DFT results

PBE+D3(BJ) run on WMoS4 (space group C2/m), at 3 GPa (remark: doubtful) finished: mean electron mass = 0.51 electron masses
PBE run on LaTaO4 (space group Cmc21), +3% biaxial strain in the (001) plane, other dimensions held finished: mean distance to the nearest neighbour = 2.060 Å, shortest distance from O to its first shell of neighbours = 1.920 Å, longest distance from O to its first shell of neighbours = 2.093 Å
SevenNet-l3i5 (machine-learned potential) run on Mn4N (space group Pm-3m) finished: shear modulus (Hill average) = 87.62 GPa, Young's modulus (Hill average) = 225.6 GPa, elastic constant C11 = 402.0 GPa, elastic constant C12 = 64.00 GPa, elastic constant C44 = 54.61 GPa
PBEsol run on Sn2NCl (space group P-4m2) finished: energy of formation = -0.1 eV per atom
LDA run on Ni2TlAl (space group P4/mmm) finished: density of states within about 0.2 eV of the Fermi level = 0.447 states/eV per atom, mean Fermi velocity = 6.754 10⁵ m/s
MACE-MPA-0 (machine-learned potential) run on TiSe (space group P63/mmc) finished: volume = 17 Å³ per atom [measured: volume 17.06 Å³/atom (diffraction)]
GW (G0W0@PBE) run on Ca2PbZrO6 (space group Fm-3m) finished: calculated smallest direct gap = 3.999 eV
LAK run on RuCo2NiSi8 (space group R3m) (remark: doubtful: it includes the strain energy of another functional's geometry) finished: energy of formation = -0.2 eV per atom
MACE-MPA-0 (machine-learned potential) run on Pb2BiTaO6 (space group Amm2) finished: volume = 18 Å³ per atom
PBE run on ScGaN2 (space group R-3m) finished: energy relative to the C2 order = -15.57 meV/atom
PBEsol run on Na2ZnSiO4 (space group C222_1) finished: volume = 13 Å³ per atom [measured: Na2ZnSiO4 (Pc): volume 12.51 Å³/atom (diffraction)]
Stillinger-Weber (force field) run on MoSSe, nanosheet finished: lowest optical phonon at the zone centre (negative if imaginary) = 124.8 cm⁻¹
PBEsol run on Ti3CN (space group R-3), using the Zr3CN cell parameters finished: density of states within about 0.2 eV of the Fermi level = 0.846 states/eV per atom
r²SCAN run on MoVS4 (space group P-6m2), at 2 GPa finished: calculated band gap = 0.0 eV
PBEsol run on MgMnS2 (space group R3m) (remark: not the ground state) finished: energy of formation = -0.9 eV per atom
HSE06@PBE run on Cd3ZnSe2Te2 (space group Cm), uniaxial strain ∥ [001]: -2% finished: calculated smallest direct gap = 1.257 eV
rSCAN run on Fe4C (space group Pm-3m), spin polarization neglected (remark: doubtful: it includes the strain energy of another functional's geometry) finished: energy relative to the ferromagnetic start = 725.7 meV per Fe atom
PBEsol run on In3V2As3 (space group R32) finished: lattice constant a = 7.852 Å, lattice constant c = 8.620 Å, density = 7.263 g/cm³, mean distance to the nearest neighbour = 2.640 Å
PBE0+D3(BJ)-ATM run on Mg3HgSTe3 (space group Pmm2), +0.5% uniaxial strain along [100] finished: calculated smallest direct gap = 2.632 eV
r²SCAN run on CrPtS4 (space group P2/m) (remark: doubtful: it includes the strain energy of another functional's geometry) finished: energy of formation = -0.6 eV per atom
PBEsol run on Ti5C2N3 (space group I4/mmm), +1% biaxial strain in the (110) plane, other dimensions held finished: mean distance to the nearest neighbour = 2.119 Å, shortest distance from C to its first shell of neighbours = 2.119 Å, longest distance from C to its first shell of neighbours = 2.148 Å
PBE run on TiZr3N4 (space group Cmmm) finished: volume = 12 Å³ per atom
PBE+D3 run on pyrochlore Cd2Sb2O7 finished: calculated band gap = 0.4 eV
SCAN run on Al3As2Sb (space group P3m1) finished: bulk modulus = 68 GPa
PBE run on CaCo2Ge2 (space group I4/mmm) finished: volume = 17 Å³ per atom
PBE run on Co3Al (space group P-3m1) (remark: not the ground state; doubtful) finished: density of states within about 0.2 eV of the Fermi level = 1.093 states/eV per atom
PBEsol run on CaTaNb2O6 (space group Amm2) finished: energy of formation = -2.4 eV per atom
PBEsol run on LiNbO3 (space group Amm2) finished: energy of formation = -2.6 eV per atom [measured: LiNbO3 (hexagonal, R3c): formation enthalpy -1365.2 kJ/mol, or -2.8299 eV/atom (298 K)]
GLLB-SC run on HfTiSi2O8 (space group Pmmm), biaxially strained by -1.5% in the (010) plane (remark: doubtful) finished: mean electron mass = 0.98 electron masses
GW (G0W0@PBE) run on BaPbTi2O6 (space group Amm2) finished: calculated band gap = 3.8 eV
PBE run on LiBiO3 (space group R-3), using the LiNbO3 cell parameters finished: mean electron mass = 0.38 electron masses
PBE+D3(BJ) run on AuBiCl4 (space group Cmmm) finished: lattice constant a = 8.797 Å, lattice constant b = 9.789 Å, lattice constant c = 4.009 Å, density = 5.269 g/cm³, mean distance to the nearest neighbour = 2.680 Å, shortest distance from Au to its first shell of neighbours = 2.617 Å